compound & symmetry & system & method & remark & result & experimental value \\
\hline
TaCrS4 & P-6m2 & at a pressure of 2 GPa & optB88-vdW & - & D(E) averaged from about 0.2 eV below to about 0.2 eV above E_F 0.448 states/eV per atom & - \\
delta′-NbN & - & - & DFT-r2SCAN & - & D(E) averaged from about 0.2 eV below to about 0.2 eV above E_F 0.176 states/eV per atom; average v_F 4.536 10⁵ m/s & - \\
ReSSe & P-6m2 & - & PBE+D3(BJ) & - & D(E) averaged from about 0.2 eV below to about 0.2 eV above E_F 0.870 states/eV per atom; G_Hill 28.81 GPa; E_Hill 68.86 GPa; second-order elastic constant C11 80.09 GPa; second-order elastic constant C12 -0.45 GPa; second-order elastic constant C13 27.54 GPa & - \\
NiAs-type CrSb & P63/mmc & - & DFT-r2SCAN & - & D(E) averaged from about 0.2 eV below to about 0.2 eV above E_F 0.422 states/eV per atom; average v_F 5.010 10⁵ m/s; spin polarisation of the electronic states near the Fermi level 71.62 %; largest atomic spin magnetic moment 3.341 μ_B & ordered moment 2.7 μB (hexagonal, for Cr, neutron diffraction) \\
AlCuMn2 & Pmmm & - & PBE+rVV10L & - & D(E) averaged from about 0.2 eV below to about 0.2 eV above E_F 0.793 states/eV per atom; average v_F 3.190 10⁵ m/s; spin polarisation of the electronic states near the Fermi level -35.27 %; largest atomic spin magnetic moment 2.640 μ_B & - \\
TaCrCN & P3m1 & - & DFT-PBE & - & D(E) averaged from about 0.2 eV below to about 0.2 eV above E_F 0.477 states/eV per atom; average v_F 2.787 10⁵ m/s & - \\
SnSeTe & - & nanosheet & DFT (LDA) & - & D(E) averaged from about 0.2 eV below to about 0.2 eV above E_F 0.295 states/eV per atom & - \\
MoW & Cmmm & ε_biax = -4.5% in the (001) plane, all other strains zero & DFT-PBE & - & D(E) averaged from about 0.2 eV below to about 0.2 eV above E_F 0.536 states/eV per atom; average v_F 8.300 10⁵ m/s; strain energy per atom 150.5 meV per atom; average in-plane stress (tensile positive) -37.71 GPa & - \\
PtRu2Co3Si3 & Amm2 & fixed Pd3Ru2PtSi3 cell & WC & - & D(E) averaged from about 0.2 eV below to about 0.2 eV above E_F 0.997 states/eV per atom; spin polarisation of the electronic states near the Fermi level -46.05 %; largest atomic spin magnetic moment 1.491 μ_B & - \\
SnMo6As & Pm-3 & - & DFT-PBE & - & D(E) averaged from about 0.2 eV below to about 0.2 eV above E_F 0.600 states/eV per atom & - \\
FePd3 & Pm-3m & fixed Ni3Fe cell & DFT-PBEsol & - & D(E) averaged from about 0.2 eV below to about 0.2 eV above E_F 0.977 states/eV per atom; average v_F 3.189 10⁵ m/s; spin polarisation of the electronic states near the Fermi level -46.76 %; largest atomic spin magnetic moment 2.883 μ_B & unstrained FePd3 (Cu3Au type, Pm-3m): ordered moment 2.7 μB (for Fe) \\
MoTi2N3 & P-3m1 & at a pressure of 3 GPa & DFT (LDA) & - & D(E) averaged from about 0.2 eV below to about 0.2 eV above E_F 0.502 states/eV per atom & - \\
SnCdCu2O4 & P-3m1 & - & PW91 & - & D(E) averaged from about 0.2 eV below to about 0.2 eV above E_F 0.569 states/eV per atom; largest atomic spin magnetic moment 0.001 μ_B & - \\
Pt2SnLa & P4/mmm & - & DFT-PBEsol & - & D(E) averaged from about 0.2 eV below to about 0.2 eV above E_F 0.446 states/eV per atom & - \\
VPbN2 & R-3m & at a pressure of 4 GPa & RPBE & doubtful & D(E) averaged from about 0.2 eV below to about 0.2 eV above E_F 0.339 states/eV per atom & - \\
PdTi3Si4 & Pm & - & DFT (LDA) & - & D(E) averaged from about 0.2 eV below to about 0.2 eV above E_F 0.693 states/eV per atom & - \\
CoPtGeSi & Pm & - & DFT-PBEsol & - & D(E) averaged from about 0.2 eV below to about 0.2 eV above E_F 0.248 states/eV per atom & - \\
CoNi3 & R-3m & -1.5% uniaxial strain along [0001] & WC & - & D(E) averaged from about 0.2 eV below to about 0.2 eV above E_F 1.221 states/eV per atom; average v_F 2.940 10⁵ m/s; spin polarisation of the electronic states near the Fermi level -73.04 %; largest atomic spin magnetic moment 1.664 μ_B & unstrained CoNi3 (alloy, Fm-3m): ordered moment 1.9 μB (for Co, neutron diffuse scattering) \\
In3NPAs & P3m1 & (0001) biaxial strain, ε = +3% & r2SCAN+D3(BJ) & - & D(E) averaged from about 0.2 eV below to about 0.2 eV above E_F 0.080 states/eV per atom & - \\
WGeSi & I4mm & -1.2% [110] uniaxial strain & DFT-PBE & - & D(E) averaged from about 0.2 eV below to about 0.2 eV above E_F 0.187 states/eV per atom; average v_F 4.729 10⁵ m/s; strain energy per atom 2.751 meV per atom; uniaxial stress σ (positive in tension) -4.996 GPa & - \\
Cu2AgNi & P21/m & - & DFT-r2SCAN & - & D(E) averaged from about 0.2 eV below to about 0.2 eV above E_F 0.499 states/eV per atom & - \\
MoTiAg2O6 & P4/mmm & - & DFT-r2SCAN & doubtful & D(E) averaged from about 0.2 eV below to about 0.2 eV above E_F 0.137 states/eV per atom & - \\
TaSiC2 & P3m1 & - & DFT (LDA) & - & D(E) averaged from about 0.2 eV below to about 0.2 eV above E_F 0.230 states/eV per atom & - \\
Ni2Pd2SiGe3 & Pm & (001) biaxial strain, ε = -3% & DFT (LDA) & - & D(E) averaged from about 0.2 eV below to about 0.2 eV above E_F 0.328 states/eV per atom & - \\
Ti3CN2 & Immm & (010) biaxial strain, ε = +2.4% & WC & - & D(E) averaged from about 0.2 eV below to about 0.2 eV above E_F 0.374 states/eV per atom & - \\
ZnGeSe2 & R-3m & - & DFT-PBEsol & - & D(E) averaged from about 0.2 eV below to about 0.2 eV above E_F 0.168 states/eV per atom; average v_F 5.870 10⁵ m/s & - \\
rock-salt InAs & Fm-3m & ε_biax = +1.6% in the (111) plane, all other strains zero & DFT-r2SCAN & - & D(E) averaged from about 0.2 eV below to about 0.2 eV above E_F 0.561 states/eV per atom; average v_F 7.807 10⁵ m/s; strain energy per atom 5.634 meV per atom; average in-plane stress (tensile positive) 2.298 GPa & - \\
L12 PtFe3 & - & - & RPBE & - & D(E) averaged from about 0.2 eV below to about 0.2 eV above E_F 1.099 states/eV per atom; average v_F 3.109 10⁵ m/s; spin polarisation of the electronic states near the Fermi level -64.79 %; largest atomic spin magnetic moment 2.745 μ_B & ordered moment 2.7 μB (Cu3Au type, for Fe, 4.2 K, atomically ordered) \\
AgLi3 & Fm-3m & - & DFT-PBE & - & D(E) averaged from about 0.2 eV below to about 0.2 eV above E_F 0.375 states/eV per atom; average v_F 7.597 10⁵ m/s; ΔE (vs. P63/mmc phase) -5.63 meV per atom & - \\
MoTa3O6 & R3 & -0.5% [0001] uniaxial strain & DFT-PBE & - & D(E) averaged from about 0.2 eV below to about 0.2 eV above E_F 0.537 states/eV per atom & - \\
Nb4AsP3 & C2 & (001) biaxial strain, ε = -0.8% & DFT-PBEsol & doubtful & D(E) averaged from about 0.2 eV below to about 0.2 eV above E_F 0.107 states/eV per atom & - \\
L10 CuNi & P4/mmm & +3% uniaxial strain along [100], other dimensions held & DFT-PBE & doubtful & D(E) averaged from about 0.2 eV below to about 0.2 eV above E_F 1.291 states/eV per atom & - \\